With r2SCAN meta-GGA, we obtain for the (110) facet of HfMoN2 (space group Pnma) a surface energy γ of 2.14 J/m2. Calculations on the (20-3) surface of AsSe2 (space group C2) with the study of adsorption in HSE06 (starting from r²SCAN+rVV10's structures) yield a CO adsorption energy (HSE06) of -0.03 eV. Calculations on the (100) facet of K3NaSe2 (space group P21/m) with r²SCAN+rVV10 yield an ionization potential (IP) of 2.74 eV. Calculations on Tl2Cd5Se8 (space group I-4m2) with r²SCAN+rVV10 yield a volume per atom of 28.9 Å³ per atom. With HSE06 hybrid DFT, we obtain for BiCu4Rh3(SO4)8 (space group C2/m) a formation enthalpy of -1.15 eV/atom. With the study of doping limits (r²SCAN, against HSE06's band edges), we obtain for K2SrZn2O4 (space group C2/m) an n-type dopability limit below the conduction-band minimum (CBM) of 0.01 eV and a p-type doping limit above the VBM of 1.01 eV. Calculations on Mg5Ta4O15 (space group P-3c1) with r2SCAN meta-GGA yield a volume per atom of 11.1 Å³ per atom. With r2SCAN meta-GGA, we obtain for Mn4Co11Ge5 (space group R-3m) a volume per atom of 11.5 Å³ per atom. With r2SCAN meta-GGA, we obtain for the (101) facet of CuV2O6 (space group P-1) a r²SCAN adsorption energy E_ads of molecularly adsorbed CH4 of -0.13 eV. Calculations on Ba24Nb15O60(SeO4) (space group R3m) with HSE06 hybrid DFT yield a calculated energy band gap of 2.37 eV. With r2SCAN meta-GGA, we obtain for CaDy2Te4 (space group P2/m) a modulus of rigidity (G) of 24 GPa and a tensile modulus of 58 GPa. Calculations on a neutral Co vacancy in U2CoAl4Ge2 (space group I4/mmm) (Co-rich) with r2SCAN meta-GGA yield an E_f of 3.00 eV. With r²SCAN+rVV10, we obtain for the (001) facet of LiH5C3O4 (space group P21/c) an ionization potential (IP) of 6.06 eV. With r²SCAN+rVV10, we obtain for Ta5Re (space group P4/mmm) a density ρ of 17.54 g cm⁻³, an energy above the convex hull of competing phases of 13 meV per atom, a cohesive energy of 8.48 eV/atom and a DOS at the Fermi level of 0.78 per eV per atom. Calculations on TmPt3Si2 (space group C2/m) with r2SCAN meta-GGA yield a density ρ of 13.61 g cm⁻³, an energy above the convex hull of competing phases of -7 meV per atom and a DOS at the Fermi level of 0.42 per eV per atom. Calculations on Ca3Ni4Si4 (space group I-43m) with r2SCAN meta-GGA yield a formation enthalpy of -0.61 eV/atom. Calculations on a Be interstitial defect (Be(i)) in HfZr5C4 (space group C2/m) with r2SCAN meta-GGA yield a Be–host binding energy for a single guest atom of -1.01 eV, a ΔV on adding one Be atom of 9.4 Å3 and a change in total magnetic moment of the cell on adding one Be atom of 0.00 μB. Calculations on Ag2ZnSnTe3S (space group Cm) with QSGW with the vertex yield a vertex-corrected QSGW band gap of 0.71 eV and a minimum vertical gap Eg,dir at the vertex-corrected QSGW level of 0.71 eV. Calculations on C5H7ON3S·3H2O (space group P-1) with r²SCAN+rVV10 yield a density ρ of 1.53 g cm⁻³, an energy above the convex hull of competing phases of 96 meV per atom and a cohesive energy of 4.29 eV/atom. Experimentally, Pb3GeO5 (P21) has a volume of 16.69 Å³/atom (diffraction). Calculations on Pb3GeO5 (space group P21) with r²SCAN+rVV10 yield a volume per atom of 16.6 Å³ per atom. Calculations on La4N3F (space group Cmmm) with r²SCAN+rVV10 yield a formation enthalpy of -2.00 eV/atom. In experiments on Li2CuO2 (Immm), the volume is 9.80 Å³/atom (diffraction). Calculations on Li2CuO2 (space group C2/m) with r2SCAN meta-GGA yield a volume per atom of 9.1 Å³ per atom. Measurements on InNbO4 (P2/c) find a volume of 11.96 Å³/atom (diffraction). With r²SCAN, at 300 K with vibrations, we obtain for wolframite-type InNbO4 a r2SCAN volume at 300 K including vibrational effects of 12.19 Å³ per atom. Calculations on G-phase Ti6Ni7Al16 with r2SCAN meta-GGA yield a bulk modulus K of 144 GPa.